Computed values

Task: estimate the RPBE result for Ni (space group Fm-3m).
Answer: spin magnetic moment of Ni 0.71 Bohr magnetons
Experimentally, it has an ordered moment of 0.6 μB (for Ni, reduced to saturation at 0 K).

Task: estimate the PBE0 result for Ba3NiO9Sb2 (space group P63mc).
Answer: spin magnetic moment of Ni 1.70 Bohr magnetons

Task: estimate the r2SCAN+D3 result for millerite (nickel(II) sulfide) (remark: D3 may have made this false).
Answer: spin magnetic moment of Ni 0.25 Bohr magnetons
Experimentally, NiS (nickel arsenide structure, P63/mmc) has an ordered moment of 1.7 μB (for Ni, low-temperature antiferromagnetic phase).

Q: What does r2SCAN0 give for dwornikite (NiSO4·H2O)?
A: The spin magnetic moment of Ni is 1.77 Bohr magnetons.

Q: What does PBE+D3 give for CdCl2-type nickel iodide (space group R-3m)?
A: The spin magnetic moment of Ni is 1.20 Bohr magnetons.
Experimentally, NiI2 (R-3m) has an ordered moment of 1.6 μB (for Ni, 4.2 K, neutron diffraction).

Q: What does AM05 give for PrNi5 (space group P6/mmm) (remark: 4f moments left out)?
A: The spin magnetic moment of Ni is 0.33 Bohr magnetons.

Task: estimate the BEEF-vdW result for ilmenite nickel titanate (space group R-3).
Answer: spin magnetic moment of Ni 1.54 Bohr magnetons
In experiments on it, the ordered moment is 2.3 μB (for Ni, neutron diffraction).

Q: What does r2SCAN0 give for transjordanite (dinickel phosphide)?
A: The spin magnetic moment of Ni is 0.40 Bohr magnetons.